Calculated properties

Task: estimate the r2SCAN result for MgCdZnSe$_2$S [P1].
Answer: volume 25 Å³/atom

Task: estimate the HSE06 result for HfMo$_4$Se$_9$Te [P3m1].
Answer: density of states within about 0.4 eV of the Fermi level 0.407 states/eV per atom

Task: estimate the PBEsol result for cubic perovskite BaMoO3 [Pm-3m] (-1% uniaxial strain along [111]).
Answer: theoretical band gap 0.0 eV

Task: estimate the r2SCAN result for B$_5$N$_4$As [I$\bar{4}$] (cell parameters taken from B$_5$N$_4$P).
Answer: mean distance to the nearest neighbour 1.613 Å and mean distance from the As site to its 4 nearest neighbours 1.887 Å

Task: estimate the PBEsol result for SrRhIrGe$_2$ [I$\bar{4}$m2].
Answer: lowest optical phonon at the zone centre (negative if imaginary) 120.7 cm⁻¹, resistivity from phonons at 300 K (in the basal plane) 23.61 μΩ cm, resistivity from phonons at 300 K (along c) 10.49 μΩ cm, electron-phonon coupling constant λ 0.220 and electrons' mean free path at 300 K 13.44 nm

Q: What does PET-OMat-S (machine-learned potential) give for In3BSbAs3 [R3m]?
A: The lowest optical phonon at the zone centre (negative if imaginary) is 35.59 cm⁻¹.

Q: What does r2SCAN give for ilmenite-type ZnTiO3 [R-3] (+2.25% uniaxial strain along [0001], other dimensions held)?
A: The lowest optical phonon at the zone centre (negative if imaginary) is 126.5 cm⁻¹, the mean electronic relative permittivity is 5.276, the long-wavelength refractive index (mean over directions) is 2.297 and the birefringence (extraordinary less ordinary index) is -0.210.

As measured, unstrained Mn3Ge (D0_19, P63/mmc) has a = 5.347 Å (composition Mn3.4Ge).
Q: What does r2SCAN give for hexagonal Mn3Ge [P63/mmc] (-1.2% biaxial strain in the (11-20) plane)?
A: The lattice constant a is 5.408 Å, the lattice constant c is 4.331 Å, the density is 7.130 g/cm³, the mean distance to the nearest neighbour is 2.661 Å, the shortest distance from Ge to its first shell of neighbours is 2.659 Å and the longest distance from Ge to its first shell of neighbours is 2.737 Å.

In the lab, YNbO4 (C2/c) shows a band gap of 4.4 eV (transmittance).
Task: estimate the HSE06 result for YNbO$_4$ [P2/c].
Answer: theoretical band gap 5.1 eV

Q: What does PBEsol give for CoGaSn [F$\bar{4}$3m]?
A: The density of states within about 0.2 eV of the Fermi level is 0.667 states/eV per atom, the mean Fermi velocity is 6.037 10⁵ m/s, the shear modulus (Hill average) is 45.71 GPa, the Young's modulus (Hill average) is 121.8 GPa, the elastic constant C11 is 183.1 GPa and the elastic constant C12 is 89.79 GPa.

Q: What does r2SCAN give for In4Ga2P3As3 [P3m1] (at 3 GPa) (remark: without LO-TO splitting)?
A: The highest zone-center phonon is 382 cm-1.

Task: estimate the PBEsol result for AgCu$_2$PS$_4$ [Pmn2$_1$] (+1.6% uniaxial strain parallel to [010]).
Answer: volume 18 Å³/atom

Task: estimate the r2SCAN result for Ni$_4$N [Pm$\bar{3}$m] (biaxially strained by -2.4% in the (001) plane, cell otherwise fixed).
Answer: mean distance to the nearest neighbour 1.959 Å, shortest distance from Ni to its first shell of neighbours 1.801 Å and longest distance from Ni to its first shell of neighbours 2.579 Å

Task: estimate the AM05 result for YTlTe2 [R-3m].
Answer: mean electronic relative permittivity 9.867 and long-wavelength refractive index (mean over directions) 3.141

Task: estimate the MS-B86bl result for Cu$_3$Cd [Pm$\bar{3}$m] (cell parameters taken from Au$_3$Cd) (remark: doubtful).
Answer: mean Fermi velocity 10.42 10⁵ m/s

Q: What does HSE06 give for Cr$_2$Mn$_3$Al [P4/mmm] (at 20 gigapascals)?
A: The density of states within about 0.2 eV of the Fermi level is 0.231 states/eV per atom.